First-principles data

* Pt4CoAl5 (P4/mmm): SevenNet-0 (machine-learned potential) (remark: without LO-TO splitting) maximum zone-center phonon frequency (no LO-TO splitting) 363 1/cm
* wurtzite indium nitride, biaxial ε∥ = +2.25%, (0001) plane: PBEsol (remark: without LO-TO splitting) maximum zone-center phonon frequency (no LO-TO splitting) 539 1/cm; vs measured: InN (F-43m): highest zone-centre phonon = 457 cm⁻¹ (film, Raman scattering)
* ordered CoS0.5Se0.5 (I-42d): AM05 (remark: without LO-TO splitting) maximum zone-center phonon frequency (no LO-TO splitting) 472 1/cm
* Sc2SnSe (Cmcm): PET-MAD-S 1.6 (machine-learned potential) (remark: without LO-TO splitting) maximum zone-center phonon frequency (no LO-TO splitting) 260 1/cm
* C17H10FN3O2 (P-1), at a pressure of 1.5 GPa: r2SCAN+D3(BJ) (remark: without LO-TO splitting) maximum zone-center phonon frequency (no LO-TO splitting) 3298 1/cm
* Mo5Re (C2/m): MACE-MPA-0 (machine-learned potential) (remark: without LO-TO splitting) maximum zone-center phonon frequency (no LO-TO splitting) 228 1/cm
* RbCrTe2O8 (P-3): PET-OMat-S (machine-learned potential) (remark: without LO-TO splitting) maximum zone-center phonon frequency (no LO-TO splitting) 824 1/cm
* VNi7 (I4/mmm): SevenNet-l3i5 (machine-learned potential) (remark: without LO-TO splitting) maximum zone-center phonon frequency (no LO-TO splitting) 287 1/cm
* Sr2RuCuZn6 (C2/m): PBEsol (remark: without LO-TO splitting) maximum zone-center phonon frequency (no LO-TO splitting) 298 1/cm
* SrGa2PtO6 (R-3): MACE-MPA-0 (machine-learned potential) (remark: without LO-TO splitting) maximum zone-center phonon frequency (no LO-TO splitting) 558 1/cm
* MnPtNi4 (C2/m): MACE-MPA-0 (machine-learned potential) (remark: without LO-TO splitting) maximum zone-center phonon frequency (no LO-TO splitting) 246 1/cm
* Mg2ZnHg3O6 (C2/m): PBEsol (remark: without LO-TO splitting) maximum zone-center phonon frequency (no LO-TO splitting) 659 1/cm
* LaAuZnAs2 (P3m1): PET-OMat-S (machine-learned potential) (remark: without LO-TO splitting) maximum zone-center phonon frequency (no LO-TO splitting) 184 1/cm
* AlNi2Cu5 (C2/m): MACE-MPA-0 (machine-learned potential) (remark: without LO-TO splitting) maximum zone-center phonon frequency (no LO-TO splitting) 294 1/cm
* NdY2O4Cl (P4/mmm): MACE-MPA-0 (machine-learned potential) (remark: without LO-TO splitting) maximum zone-center phonon frequency (no LO-TO splitting) 527 1/cm
* Zr7W6O30 (P3), lattice fixed to that of Ti7W6O30: PBEsol (remark: without LO-TO splitting) maximum zone-center phonon frequency (no LO-TO splitting) 977 1/cm
* MnFePt2Ni4 (Pmm2): PET-OMat-S (machine-learned potential) (remark: without LO-TO splitting) maximum zone-center phonon frequency (no LO-TO splitting) 256 1/cm
* Ba3ScTi2O9 (P-3m1): MACE-MPA-0 (machine-learned potential) (remark: without LO-TO splitting) maximum zone-center phonon frequency (no LO-TO splitting) 663 1/cm
* FeCo4Ni8 (C2/m): PBEsol (remark: without LO-TO splitting) maximum zone-center phonon frequency (no LO-TO splitting) 289 1/cm
* ScCsSe2 (R-3m): PBEsol (remark: without LO-TO splitting) maximum zone-center phonon frequency (no LO-TO splitting) 266 1/cm
* BaPbCu2Se2F2 (P4mm): SevenNet-l3i5 (machine-learned potential) (remark: without LO-TO splitting) maximum zone-center phonon frequency (no LO-TO splitting) 251 1/cm
* TiRhCo2 (P4/mmm): SevenNet-l3i5 (machine-learned potential) (remark: without LO-TO splitting) maximum zone-center phonon frequency (no LO-TO splitting) 239 1/cm
* Pd6NiBi (P4/mmm): PBEsol (remark: without LO-TO splitting) maximum zone-center phonon frequency (no LO-TO splitting) 219 1/cm
* Hf5Ti3W6 (Pm): PET-OMat-S (machine-learned potential) (remark: without LO-TO splitting) maximum zone-center phonon frequency (no LO-TO splitting) 214 1/cm
* Mg2Nb2O7 (C2/m): MACE-MPA-0 (machine-learned potential) (remark: without LO-TO splitting) maximum zone-center phonon frequency (no LO-TO splitting) 830 1/cm
* Mg3Sb2O8 (Cmce): PET-OMat-S (machine-learned potential) (remark: without LO-TO splitting) maximum zone-center phonon frequency (no LO-TO splitting) 765 1/cm
* Ba2LaSbO6 (R-3), ε_biax = -1.5% in the (0001) plane, all other strains zero: PBEsol (remark: without LO-TO splitting) maximum zone-center phonon frequency (no LO-TO splitting) 741 1/cm
* Ga2B6N5P3 (P3m1): MACE-MPA-0 (machine-learned potential) (remark: without LO-TO splitting) maximum zone-center phonon frequency (no LO-TO splitting) 962 1/cm
* Na2IrBr6 (Fm-3m): PET-OMat-S (machine-learned potential) (remark: without LO-TO splitting) maximum zone-center phonon frequency (no LO-TO splitting) 225 1/cm
* K2VFCl4 (P4/mmm): SevenNet-0 (machine-learned potential) (remark: without LO-TO splitting) maximum zone-center phonon frequency (no LO-TO splitting) 311 1/cm
* GeTa4C4Sn (I-4): PET-OMat-S (machine-learned potential) (remark: without LO-TO splitting) maximum zone-center phonon frequency (no LO-TO splitting) 677 1/cm
* La2SnBr2 (P-3m1): vdW-DF-C09 (remark: without LO-TO splitting) maximum zone-center phonon frequency (no LO-TO splitting) 155 1/cm